First-principles data

NaSbTe₂ (space group C2/c, monoclinic) | DFT (LDA) | bulk modulus B 29 GPa
Nb₆V (space group C2/m, monoclinic) | DFT (LDA) | near-Fermi-level density of states (DOS, window half-width ≈ 0.2 eV) 1.583 states/eV per atom
ZrCrIr₆ (space group P4/mmm, tetragonal) | MACE-MPA-0 (machine-learned potential) | ΔEf -0.44 eV atom⁻¹
Pd5Ag (space group C2/m), -1% biaxial strain in the (001) plane | r²SCAN-L | near-Fermi-level density of states (DOS, window half-width ≈ 0.2 eV) 1.653 states/eV per atom
CB₄Cl₆O (space group R3m, rhombohedral), +4.5% shear strain between [0001] and [11-20] | r²SCAN+D3(BJ) | energy difference ΔE with respect to the unstrained lattice 0.522 meV per atom | shear stress τ 0.172 GPa
YCo2B2 (space group Fddd) | DFT-PBEsol | ΔEf -0.57 eV atom⁻¹
RaFe2Bi2 (space group I4/mmm) | hybrid DFT (HSE06) | theoretical Eg 0.00 eV
ScHf3C2S2 (space group P3m1) | hybrid DFT (HSE06) | theoretical Eg 0.00 eV
C₁₂H₃₂N₂Se₉ (space group C2, monoclinic) | HSE06+D3(BJ) (remark: without LO-TO splitting) | highest phonon wavenumber at q = 0 (without LO–TO splitting) 3390 1/cm
CaPtO3 (space group Cmcm), +2.25% shear strain between [100] and [010] | DFT-PBEsol (remark: doubtful) | hole effective mass (harmonic mean over directions) 1.980 m_0
Ti₂Mo₂C₃N (space group R-3m, rhombohedral) | AM05 | near-Fermi-level density of states (DOS, window half-width ≈ 0.2 eV) 0.328 states/eV per atom
AgCuS (space group Cmcm), -1% biaxial strain in the (001) plane | DFT (LDA) | theoretical minimum direct energy gap 0.210 eV [experiment: unstrained AgCuS (room-temperature orthorhombic (beta), Cmc21): band gap = 1.25 eV (powder, 300 K, diffuse reflectance)]